DFT results

- AgN2Te [P-1]: DSH+SOC calculated energy band gap 1.0 eV
- Ti2LaKO6 [Imm2]: MACE-MPA-0+D3(BJ) (machine-learned potential) mean atomic volume 12 Å^3/atom
- Ru4NbY3 [P4/mmm]: HSEsol mean atomic volume 18 Å^3/atom
- CaTa2O6 [P4/mmm], on the lattice of SrTa2O6: r²SCAN (remark: doubtful) extraordinary minus ordinary refractive index 0.005
- GeSb2Te4 [R3m]: r2SCAN+rVV10 (remark: without LO-TO splitting) highest phonon wavenumber at q = 0 (without LO–TO splitting) 186 cm⁻¹ [expt.: GeSb2Te4 (alloy, R-3m): highest zone-centre phonon 172.5 cm⁻¹ (film, Raman scattering at 633 nm)]
- Ga3In2P2As3 [Imm2], -1% equibiaxial strain in (001): PBEsol strain energy 1.546 meV per atom, avg. in-plane stress (+ = tension) -1.059 GPa
- CoPt4Ni [P4/mmm], +0.75% uniaxial strain along [100]: PBEsol cell parameter along the c axis 11.17 angstrom, mass density 18.18 g/cc, avg. NN distance rNN 2.599 angstrom, shortest Co–X distance (X in the first shell) 2.605 angstrom, longest Co–X distance (X = first-shell neighbor) 2.720 angstrom, average transverse strain -0.229 %
- Hf2ZrTi3Al6 [C2/m]: PBEsol+DMFT highest long-lived on-site d-electron moment in the paramagnetic (PM) phase 0.315 Bohr magnetons, maximum short-time (τ = 0) d-shell moment 1.647 Bohr magnetons, effective mass enhancement 1.197
- GaAl3Mo4Zr4 [Amm2], -2.4% equibiaxial strain in (001): r²SCAN longest Ga–X distance (X = first-shell neighbor) 2.878 angstrom, relative change in the (001) interplanar spacing 1.831 %
- ordered Cs0.5Rb0.5S [Pmc2_1]: r²SCAN electron effective mass m* 1.36 m0
- HfNbCAl [P6_3mc]: MACE-MPA-0 (machine-learned potential) formation energy from the elements -0.6 eV/atom
- CsKRb2Br4F4 [Amm2]: PBEsol mean atomic volume 27 Å^3/atom
- AgPtTi6 [Pm-3]: PET-OMAD-S (machine-learned potential) (remark: without LO-TO splitting) highest phonon wavenumber at q = 0 (without LO–TO splitting) 283 cm⁻¹
- GaInBSb3 [Cm]: LDA DOS near EF (about ±0.2 eV) 0.044 states/eV per atom
- MoVTi2N4 [P-6m2]: PBEsol mean atomic volume 9 Å^3/atom
- HfSrO3 [C2/m]: r²SCAN average high-frequency dielectric constant 3.643, directionally averaged long-wavelength refractive index 1.909